GFN1-xTB (tight binding) predicts that 4H-Ge [P63/mmc] (+2.25% biaxial strain in the (10-10) plane, other dimensions held) has a lowest optical phonon at the zone centre (negative if imaginary) of 42.97 cm⁻¹. DFT (PBE) predicts that AsFeGaMn [P2_1, no. 4] (+2.25% (010) biaxial strain, out-of-plane dimension fixed) has a net magnetic moment of 0.78 μB per atom. GFN1-xTB (tight binding) gives TaMo3S8 [P-6m2] a density of states within about 0.4 eV of the Fermi level of 0.218 states/eV per atom, a shear modulus (Hill average) of 23.69 GPa, a Young's modulus (Hill average) of 62.22 GPa, an elastic constant C11 of 149.5 GPa, an elastic constant C12 of 46.34 GPa and an elastic constant C13 of 12.66 GPa. DFT (PBE) predicts that C2SiW [P3m1, no. 156] (+2.4% equibiaxial strain in (10-10)) has a lattice constant c of 11.42 Å, a density of 8.095 g/cm³, a mean distance to the nearest neighbour of 1.964 Å, a shortest distance from W to its first shell of neighbours of 2.056 Å, a longest distance from W to its first shell of neighbours of 2.160 Å and a strain normal to the (10-10) plane of -1.484 %. PET-MAD-S 1.6 (machine-learned potential) predicts that GaHg2K [F-43m, no. 216] has a formation energy of -0.01 eV per atom. r2SCAN+rVV10 predicts that ordered NbS1.5Te0.5 [Imm2, no. 44] has a density of states within about 0.4 eV of the Fermi level of 0.647 states/eV per atom. HSE06@PBE predicts that Cs2I6LiSb [Fm-3m, no. 225] (-1.5% equibiaxial strain in (001)) has a calculated smallest direct gap of 2.852 eV. DFT-LDA predicts that a sheet of MoSe2 has a mean electron effective mass of 0.50 electron masses. DFT (PBEsol) predicts that HgSbSe2 [R-3m, no. 166] has a density of states within about 0.2 eV of the Fermi level of 0.481 states/eV per atom, a mean Fermi velocity of 7.285 10⁵ m/s, an elastic constant C11 of 75.20 GPa, an elastic constant C12 of 57.40 GPa, an elastic constant C13 of 52.81 GPa and an elastic constant C33 of 63.28 GPa. Experiment gives HfO3Pb (perovskite, Pbam) a band gap of 3.4 eV (optical measurement). DFT-LDA gives HfO3Pb [Amm2, no. 38] a calculated band gap of 2.55 eV. GFN1-xTB (tight binding) gives ordered Ge0.25Si0.75 [R3m, no. 160] (at p = 4 GPa) a lowest optical phonon at the zone centre (negative if imaginary) of 70.89 cm⁻¹. DFT (PBE) gives Bi3I3Sb4 [C2/m, no. 12] a mean distance from the I site to its first shell of neighbours of 3.231 Å. GW (G0W0@PBE) predicts that ordered Sn0.5Ge0.5O2 [I-4m2, no. 119] has a calculated smallest direct gap of 3.227 eV. DFT (PBE) gives AuPb4 [Ccce, no. 68] (under +3.6% shear between [100] and [001]) a density of states within about 0.2 eV of the Fermi level of 0.469 states/eV per atom. DFT (PBE) predicts that ordered Sn0.5Ge0.5 [R-3m, no. 166] (uniaxial strain ∥ [11-20]: +1.5%) has a volume of 30.1 Å³ per atom. Experiment gives unstrained BN (phase not stated) a band gap of 6.4 eV (300 K, indirect). PBE+D3(BJ) gives w-BN [P63mc] (+0.75% biaxial strain in the (0001) plane) a calculated band gap of 5.24 eV.